DFT results

Within DD-r²SCANH, HgMgC4N4S4 (I-4) is found to have a calculated minimum direct band gap of 5.213 eV.
smithsonite (zinc carbonate) (-3% biaxial strain in the (11-20) plane, other dimensions held) was studied in TASK, where its calculated minimum direct band gap equals 6.123 eV.
MgZn3S2Te2 (#5) (+1.6% uniaxial strain along [100], other dimensions held) was studied in evGW0@r²SCAN, where its calculated minimum direct band gap equals 3.005 eV.
As measured, ScVO4 (I41/amd) at ambient pressure has an optical gap of 3.49 eV (77 K, lowest band of the luminescence excitation spectrum). ScVO4 (P2/c) (at 12 GPa) was studied in r²SCAN+D3(BJ), where its calculated minimum direct band gap equals 2.453 eV.
Rb2Mg2PBi (#99) (on the lattice of K2Mg2PBi) was studied in r2SCAN, where its calculated minimum direct band gap equals 1.440 eV.
Within optB86b-vdW, SnSi7 (Cm) is found to have a calculated minimum direct band gap of 0.549 eV.
AlB2N2P (#119) (-1.5% uniaxial strain along [001]) was studied in WC, where its calculated minimum direct band gap equals 1.280 eV.
Y3ScC2S2 (P3m1) was studied in HSE06, where its calculated minimum direct band gap equals 1.028 eV.
Within HSE06, ScB4N5 (#119) is found to have a calculated minimum direct band gap of 2.160 eV.
Within LC-ωPBE, Cd3Zn3S2Te4 (#8) (+1.5% biaxial strain in the (001) plane) is found to have a calculated minimum direct band gap of 5.913 eV.
Experimentally, Al0.75Ga0.25N (alloy, wurtzite, P63mc) has a band gap of 5.25 eV (film, 300 K, deep-UV photoluminescence). Within HSEsol, GaAl3N4 (Amm2) (-1.5% biaxial strain in the (001) plane, other dimensions held) is found to have a calculated minimum direct band gap of 4.449 eV.
Within GLLB-SC, Sr2SnSe3 (#164) is found to have a calculated minimum direct band gap of 2.487 eV.
BaGeAs2O8 (#12) (+0.5% biaxial strain in the (001) plane) was studied in r2SCAN, where its calculated minimum direct band gap equals 3.897 eV.
Within HSE06, BeZn5Te6 (#156) is found to have a calculated minimum direct band gap of 2.384 eV.
Within DD-RSH-CAM, RbAlPH (#186) is found to have a calculated minimum direct band gap of 3.933 eV.
Within r2SCAN, PbHgZn2S4 (#160) is found to have a calculated minimum direct band gap of 1.276 eV.